Calculations on NiPtAl₃ in P2₁/m with DFT (r2SCAN) yield a density of 7.51 g/cm³, a cohesive energy of 5.06 eV/atom and a states at Fermi level of 0.197 per eV per atom.
In experiments on GeF2 (P212121), the formation enthalpy is -157.35 kcal/mol (298 K). Calculations on GeF₂ in I4̄ with r2SCAN+rVV10 yield a formation energy of -2.19 eV/atom.
With r2SCAN+rVV10, we obtain for Na₂PtI₆ in R3 a magnetic moment of 0.00 μB/atom.
With r2SCAN+rVV10, we obtain for CsWBr₆ in R3̄ a formation energy of -0.97 eV/atom.
Calculations on ZrCl₂ in C2/m with r2SCAN+D4 yield a density of 3.78 g/cm³ and a states at Fermi level of 0.25 per eV per atom.
Calculations on Ca₃Pd₄B₄C₃ in I4/mmm with r2SCAN+rVV10 yield a formation energy of -0.33 eV/atom.
With DFT (r2SCAN), we obtain for Lu₂H₂TeSe in Pmc2₁ a volume of 17.1 Å³/atom.
In experiments on MnF3 (C2/c), the formation enthalpy is -2.7753 eV/atom (298 K). With DFT (r2SCAN), we obtain for MnF₃ in R3̄c a formation energy of -2.84 eV/atom.
As measured, KAg3Te2 (C2/m) has a volume of 27.66 Å³/atom (diffraction). Calculations on KAg₃Te₂ in P3̄m1 with HSEsol yield a volume of 33.9 Å³/atom.
With DFT (PBE), we obtain for Hf₃Ge₂B₄ in R3̄m (spin-unpolarized) a formation energy of -0.73 eV/atom.
Calculations on Rb₂Ba₄S₅ in P3̄m1 (spin-unpolarized) with DFT (r2SCAN) yield a density of 3.89 g/cm³ and a cohesive energy of 4.26 eV/atom.
Calculations on CdCrF5 in Immm with r2SCAN+U yield a density of 4.34 g/cm³ and an energy above competing phases of 36 meV/atom.
Calculations on Cs2OsO4 in Amm2 with DFT (r2SCAN) yield a formation energy of -1.54 eV/atom.
With DFT (r2SCAN), we obtain for FeMo(SO₄)₃ in R3 a calculated band gap of 0.20 eV.
With DFT (r2SCAN), we obtain for HfTa₂B₇ in P2/m a magnetic moment of 0.00 μB/atom.
With r2SCAN+rVV10, we obtain for CaAl2Si2-type BaMg₂As₂ in P3̄m1 a volume of 26.7 Å³/atom.